First-principles data

MoSeTe (space group #160), free-standing 2D crystal, 4 layers; PBE+D3(BJ); cleavage energy: 0.7 J/m²
Sr$_{2}$TiSnO$_{6}$ (space group #87), (100) slab, 5.5 Å film; rigid-ion Morse (force field) (remark: doubtful); surface energy: 1.4 J/m²
Pt$_{2}$Bi$_{3}$Sb (space group #148), (0001) slab, 11.9 Å film; DFT-PBE; work function: 4.1 eV
r-BN (space group R3m); PBE0@PBE; computed band gap: 6.1 eV [expt.: optical gap = 5.95 eV (3-layer polytype, 8 K, micro-photoluminescence)]
ScVSi$_{2}$ (space group #31), (100) slab, 7.2 Å film; DFT-HSE06; work function: 3.9 eV
LaCu2InO4 (space group C2/m); DFT-HSE06; computed smallest direct gap: 2.450 eV
2H-carborundum, (10$\bar{1}$0) slab, 10.7 Å film, hydrogen-capped; DFT-r2SCAN; electron affinity: 2.0 eV
TiVO$_{4}$ (space group #113); DFT-PBEsol; lowest optical phonon at the zone centre (negative if imaginary): 65.81 cm⁻¹
TaNbO5 (space group Cm), (010) surface, 7.7 Å film; DFT-PBEsol; ionization potential: 6.5 eV
MgZnAl4O8 (space group F-43m), neutral O vacancy (next to 3 Al and 1 Zn), 28-atom cell, from the pure elements; DFT-PBE (remark: doubtful: it includes the strain energy of another functional's geometry); formation energy: 5.5 eV
HfTiN$_{2}$ (space group #123), neutral Ti antisite on the Hf site, 32-atom cell, from the pure elements; PET-MAD-S 1.6 (machine-learned potential); formation energy: -0.2 eV
indium gallium zinc oxide (space group #160), Hg substitutional on Ga, 1 in 4; DFT-r2SCAN; largest spin moment on one atom: 0.235 μB
beryllium selenide (space group #186), neutral native Be interstitial, under -3% of biaxial strain in the (0001) plane, 36-atom cell; optB88-vdW; computed widest gap near the Fermi level: 2.025 eV; computed gap between filled and empty levels: 2.025 eV [expt.: undoped BeSe (adamantine, F-43m): band gap = 4.3 eV (300 K)]
MnFeNi$_{2}$ (space group #47), (110) slab, 6.0 Å film; DFT-PBEsol (remark: not the ground state); net magnetic moment: 1.8 μB per atom
ZrHf$_{2}$SiO$_{8}$ (space group #47); DFT-r2SCAN; volume: 12 Å³ per atom
W3GeSi5 (space group Cm), Ga substituting for Si (site 5 of 5), 1 in 15; DFT-PBEsol; substitution energy: 0.6 eV
copper indium selenide (space group #160), (11$\bar{2}$0) slab, 6.1 Å film; DFT-PBEsol; mean distance to the nearest neighbour: 2.412 Å; distance between the film's outermost nuclei: 4.519 Å; shortest distance between two atoms: 2.313 Å
HfZrS$_{3}$Te (space group #8), free-standing 2D crystal, 1 layer; PBE+D3(BJ) (remark: doubtful); density of states within about 0.2 eV of the Fermi level: 0.117 states/eV per atom
AlBN$_{2}$ (space group #156), (11$\bar{2}$0) slab, 7.1 Å film; r2SCAN+rVV10; electron affinity: 2.3 eV
Fe$_{3}$Ni$_{2}$ (space group #123); DFT-PBE; lattice constant a: 2.500 Å; lattice constant c: 18.25 Å
cadmium(II) telluride, (110) slab, 11.7 Å film; PET-OMAD-S+D3(BJ) (machine-learned potential); surface energy: 0.5 J/m²
BiSbSTe$_{2}$ (space group #160), under +1% of biaxial strain in the (0001) plane; PBE+D3(BJ); lattice constant a: 4.239 Å
NbMoSe$_{4}$ (space group #164), neutral Se monovacancy (site 1 of 4), 36-atom cell; PBE+D3(BJ); mean outward shift of the defect site's first shell of neighbours: 0.136 Å; largest shift of a host atom: 0.235 Å
C$_{2}$Si (space group #156), (11$\bar{2}$0) slab, 8.8 Å film; PW91; ionization potential: 5.0 eV
Ge2BiSbTe5 (space group Cm), (010) surface, 6.1 Å film; DFT-PBE (remark: doubtful: it includes the strain energy of another functional's geometry); surface energy: 0.1 J/m²
GeNiSi, (110) surface slab, about 8 Å thick; AM05; density of states within about 0.2 eV of the Fermi level: 0.284 states/eV per atom
AuS (space group P63mc), (10-10) surface, 13.2 Å film; DFT-PBEsol; mean distance to the nearest neighbour: 2.369 Å; distance between the film's outermost nuclei: 11.34 Å; shortest distance between two atoms: 2.321 Å
CoPtNi (space group #156), (11$\bar{2}$0) slab, 3.9 Å film; EAM (force field); surface energy: 2.6 J/m²
Mg$_{5}$Ge (space group #155), neutral Mg monovacancy (next to 2 Ge and 10 Mg), 24-atom cell, Mg-rich; DFT (LDA) (remark: doubtful); formation energy: 0.7 eV
Sc$_{3}$InN$_{4}$ (space group #139); DFT (LDA); computed smallest direct gap: 0.585 eV
chromium disilicide (space group #139), (110) slab, 10.8 Å film; DFT-PBE (remark: doubtful); computed band gap: 0.0 eV [expt.: bulk CrSi2 (C40, P6222): band gap = 0.35 eV (thermal gap, resistivity and Hall effect)]
tetragonal Fe2As (space group P4/nmm), (100) surface, 9.2 Å film; DFT-PBE; net magnetic moment: 1.4 μB per atom